First-principles data

1. ordered In<sub>0.5</sub>Ga<sub>0.5</sub>Sb<sub>0.5</sub>P<sub>0.5</sub> (space group Cm): PET-OMat-S+D3(BJ) (machine-learned potential) atomic volume 26.9 Å^3/atom
2. ordered Mg<sub>0.5</sub>Cd<sub>0.5</sub>S<sub>0.5</sub>Se<sub>0.5</sub> (space group P3m1): PBE+D3(BJ) atomic volume 25.4 Å^3/atom
3. ordered Mg<sub>0.5</sub>Zn<sub>0.5</sub>O (space group R-3m): HSE06@PBE theoretical minimum direct band gap 5.151 eV; vs experimental value: Mg0.5Zn0.5O (alloy, P63mc): band gap = 4.5 eV (film)
4. LaY5Nb2O14 (space group C2/m): r2SCAN atomic volume 13.3 Å^3/atom
5. MgNb<sub>2</sub>O<sub>6</sub> (magnesium metaniobate) (space group P-42<sub>1</sub>m): SevenNet-l3i5 (machine-learned potential) atomic volume 12.0 Å^3/atom; vs experimental value: MgNb2O6 (Pbcn): volume = 11.31 Å³/atom (diffraction)
6. dyscrasite (Ag<sub>3</sub>Sb) (space group Pmm2): revTPSS near-Fermi-level density of states (DOS, window half-width ≈ 0.4 eV) 0.293 states/eV per atom
7. TaWMo (010) (space group Fmm2), 6.8 Å film: PBE (remark: doubtful: it includes the strain energy of another functional's geometry) surface energy per unit area 2.92 J m⁻²
8. Lu<sub>2</sub>IrAgBi<sub>2</sub> (space group R3m), Ru<sub>Ir</sub>, 1 in 4: SCAN (remark: doubtful: it includes the strain energy of another functional's geometry) substitutional energy 0.95 eV
9. ThHf<sub>2</sub>O<sub>6</sub> (space group P-31m), Hf<sub>i</sub><sup>×</sup>, 27-atom cell: r2SCAN (remark: doubtful) largest single-site spin moment (m<sub>max</sub>) 0.352 μ_B
10. CaMgZn<sub>4</sub>As<sub>4</sub> (space group P2/m), Lu<sub>Ca</sub>, 1 in 4: PBEsol substitutional energy 0.61 eV
11. ordered Ge<sub>0.5</sub>Sn<sub>0.5</sub>O<sub>2</sub> (010) (space group Cmmm), 9.8 Å film: PBE ionization potential (IP) 7.12 eV
12. GeSi3 (space group P3m1), (11-20) surface, 9.6 Å film, hydrogen-capped: PBE0@PBE theoretical band gap 2.55 eV
13. InAlO<sub>3</sub> (11-20) (space group R3c), 5.2 Å film: SevenNet-0 (machine-learned potential) surface energy per unit area 0.98 J m⁻²
14. ordered MoS<sub>1.25</sub>Se<sub>0.75</sub> (space group P3m1), Bi<sub>Mo</sub> (site 1 of 4), 1 in 12: r2SCAN (remark: doubtful) total spin magnetic moment of the cell 0.481 μ_B, largest single-site spin moment (m<sub>max</sub>) 0.211 μ_B
15. Zr<sub>4</sub>CN (space group Cmmm): WC theoretical band gap 0.00 eV
16. NaC (disodium acetylide) (space group I4<sub>1</sub>/acd), (110) facet, 4.7 Å film: PBE ionization potential (IP) 4.63 eV